Within HSE, ordered Ga0.8Al0.2P in I-4 is found to have a ρ_calc of 3.744 g/cc, a ⟨d_NN⟩ of 2.367 Å, a lattice parameter a of 8.645 Å, a lattice constant c of 5.468 Å and an average P-site bond length (4 nearest neighbors) of 2.368 Å. Within r²SCAN, CSi5 in I-4m2 (at 10 GPa) is found to have a near-Fermi-level density of states (DOS, window half-width ≈ 0.2 eV) of 0.045 states/eV per atom. Within MACE-MPA-0 (machine-learned potential), ordered ZrAgGa0.5Al0.5 in P-6m2 is found to have a ΔE_f of -0.3 eV per atom. Within HSE, YAgAu2 in P4/mmm (on the lattice of YRhAu2) is found to have a calculated energy band gap of 0.0 eV. Within PET-OMat-S (machine-learned potential), HgMg3Se4 in P-43m is found to have a ΔE_f of -1.0 eV per atom. As measured, unstrained Al2MgO4 (Fd-3m) has a volume of 9.87 Å³/atom (diffraction). Within r²SCAN, Al2MgO4 spinel (uniaxially strained by +1.2% along [111]) is found to have a mean atomic volume of 10 Å^3/atom. CsRbLiRhBr6 in P3m1 (+1.5% biaxial strain in the (11-20) plane) was studied in GGA-PBEsol, where its static dielectric constant equals 8. Al3Ca3Ga2Zn in P-62m was studied in GGA-PBEsol, where its resistivity ρ at 300 K equals 35 μΩ cm.